Measurements on WRb2Cl6 (Fm-3m) find a volume of 27.42 Å³/atom (293 K, diffraction). When vacancy-ordered double perovskite WRb2Cl6 is calculated with vdW-DF-cx, the average volume per atom is 26.3 A^3/atom.
We ran r2SCAN on GaIn4AsSb4 [R3m, #160] (at a pressure of 6 GPa) and found that its volumetric change is -9.588 %.
We ran LDA on Pt3Se4Te2 [P3m1, #156] and found that its near-Fermi-level density of states (DOS, window half-width ≈ 0.2 eV) is 0.345 states/eV per atom.
When HfZr2C2N [P-3m1, #164] is calculated with PET-OMAD-S (machine-learned potential), the lowest optical phonon frequency at Γ (imaginary shown as negative) is 137.3 cm⁻¹.
When Si7C [Pmm2, #25] (+1.2% axial strain in the [010] direction) is calculated with PBEsol, the average volume per atom is 17.2 A^3/atom.
When GaIn3P3Sb [R3m, #160] (uniaxially strained by +3% along [1-100], zero transverse strain) is calculated with PET-OMat-S (machine-learned potential) (remark: without LO-TO splitting), the highest-frequency Γ mode without LO–TO splitting is 324 cm⁻¹.
When BaNaTeF [P4/nmm, #129] is calculated with N12, the VRH shear modulus G is 17.04 GPa, the Young's modulus E in the Hill approximation is 43.59 GPa, the C11 is 61.46 GPa, the C12 is 16.31 GPa and the C13 is 25.21 GPa.
In experiments on unstrained NbB (B_f, Cmcm), the band gap is 0 eV (a metal, no gap). When CrB-type NbB [Cmcm] (+4.5% shear strain between [001] and [010]) is calculated with HSE06, the calculated E_gap is 0.00 eV.